Within DFT-PBEsol, InGa6N2Sb5 [R3m] is found to have an atomic volume of 24 A^3/atom.

Li3SnC2 [Imm2] was studied in hybrid DFT (HSE06), where its calculated energy gap equals 0.8 eV.

Pb2MnS3 [C2/m] (+0.8% biaxial strain in the (100) plane) was studied in MACE-MPA-0 (machine-learned potential), where its strain energy per atom equals 0.608 meV/atom and its average in-plane stress (tensile positive) equals 0.525 GPa.

PtMnAs [P4$_{2}$/mmc] was studied in DFT (r2SCAN), where its net magnetization equals 1.5 μ_B/atom.

ZnGeO2 [P4/nmm] was studied in DFT (LDA), where its lowest zone-center optical phonon frequency (negative if imaginary) equals -90.24 1/cm.

GaAlP2 [Pm] (Pm order with 44% unlike pairs) was studied in DFT-PBEsol, where its atomic volume equals 20 A^3/atom.

ZnMgSe$_{2}$ [P3m1] was studied in GW (G0W0@PBE), where its calculated direct gap E$_{g}$,dir equals 2.699 eV.

wurtzite GaAs [P6$_{3}$mc] (-0.75% biaxial strain parallel to (0001)) was studied in DFT-PBEsol, where its strain energy per atom equals 1.410 meV/atom and its average in-plane stress (tensile positive) equals -1.278 GPa.

Li2H6SeSO10 [P1] (-0.8% (010) biaxial strain) was studied in MACE-MPA-0 (machine-learned potential), where its strain energy per atom equals 0.225 meV/atom and its average in-plane stress (tensile positive) equals -0.417 GPa.

Within DFT-PBE, Fe [Im$\bar{3}$m] (-0.8% biaxial strain parallel to (001)) is found to have a calculated energy gap of 0.0 eV. When unstrained Fe (Im-3m) is measured, the band gap is 0 eV (a metal, no gap).

Within DFT-PBEsol, Ti$_{3}$NbSi$_{4}$ [Pmmm] (+1.2% biaxial strain parallel to (001)) is found to have a calculated energy gap of 0.0 eV.

Within SevenNet-l3i5 (machine-learned potential), BaZnOSe [Pm] is found to have an atomic volume of 23 A^3/atom.

TiPb$_{2}$SiO$_{6}$ [Fm$\bar{3}$m] was studied in DFT-PBEsol, where its ΔH$_{f}$ equals -2.2 eV per atom.

Al$_{3}$InO$_{6}$ [R3] (+0.8% biaxial strain parallel to (0001)) was studied in DFT-PBEsol, where its cell parameter a equals 5.005 Å, its lattice parameter c equals 13.25 Å, its theoretical density equals 5.055 g/cm³, its average nearest-neighbor distance ⟨d$_{NN}$⟩ equals 1.907 Å, its distance from indium to the closest atom in its first coordination shell equals 2.075 Å and its distance from In to its farthest first-shell neighbor equals 2.289 Å.

Within PET-MAD-S 1.6 (machine-learned potential), Nb$_{3}$Hf$_{3}$CN$_{5}$ [P2/m] is found to have an atomic volume of 11 A^3/atom.

Within DFT (r2SCAN), VNb$_{2}$Ti$_{2}$N$_{5}$ [R3m] (+1.5% biaxial strain parallel to (0001)) is found to have a density of states within about 0.2 eV of the Fermi energy of 0.502 states/eV per atom, a strain energy per atom of 6.576 meV/atom and an average in-plane stress (tensile positive) of 7.055 GPa.

Within HSEsol, FeBiO$_{3}$ [R3c] (-1% biaxial strain parallel to (10$\bar{1}$0)) is found to have a largest atomic spin magnetic moment of 3.952 Bohr magnetons. In experiments on unstrained FeBiO3 (R3c), the ordered moment is 3.75 μB (for Fe).

In2GaAlS6 [P-6m2] was studied in SevenNet-l3i5 (machine-learned potential), where its shear modulus (VRH average) equals 25.05 GPa, its VRH Young's modulus equals 67.66 GPa, its C$_{11}$ equals 107.7 GPa, its C$_{12}$ equals 76.63 GPa, its C$_{13}$ equals 49.92 GPa and its C$_{33}$ equals 112.2 GPa.

Ga$_{4}$PSb$_{2}$As [Pm] was studied in DFT-PBEsol, where its theoretical density equals 5.282 g/cm³, its average nearest-neighbor distance ⟨d$_{NN}$⟩ equals 2.451 Å, its cell parameter a equals 5.791 Å, its b-axis lattice constant equals 4.126 Å, its lattice parameter c equals 8.267 Å and its conventional unit cell angle β equals 90.04 deg.

Hf$_{2}$CSi [Pmmn] was studied in PET-MAD-S 1.6 (machine-learned potential), where its lowest zone-center optical phonon frequency (negative if imaginary) equals 35.16 1/cm.

AlGaAsSb [R3m] was studied in DFT (LDA) (remark: without LO-TO splitting), where its highest optical phonon frequency at Γ equals 330 1/cm.

WHfO$_{5}$ [Cc] was studied in SevenNet-l3i5 (machine-learned potential), where its atomic volume equals 13 A^3/atom.

MgH$_{2}$MoO$_{5}$ [P$\bar{1}$] was studied in DFT-PBE, where its calculated direct gap E$_{g}$,dir equals 4.117 eV.

Within PBEsol+D3(BJ), Ge$_{3}$Si$_{3}$N$_{8}$ [C2] ([100] axis strained uniaxially by +0.5%) is found to have a calculated direct gap E$_{g}$,dir of 2.898 eV.